DFT results

Compound  Space group  Case  experimental value  Method  Result
wurtzite zinc sulfide  -  +3% uniaxial strain along [1-100], other dimensions held  unstrained ZnS (P63mc): hole mass = 0.49 m_e (in the basal plane, top)  DFT (LDA)  reciprocal of the direction-averaged inverse hole effective mass 0.466 m₀; strain energy per atom 7.085 meV atom⁻¹; σ (uniaxial, tension positive) 3.998 GPa
trigonal Zr$_2$VCN$_2$  #164  -  -  SevenNet-0 (machine-learned potential)  volume 11.4 Å^3/atom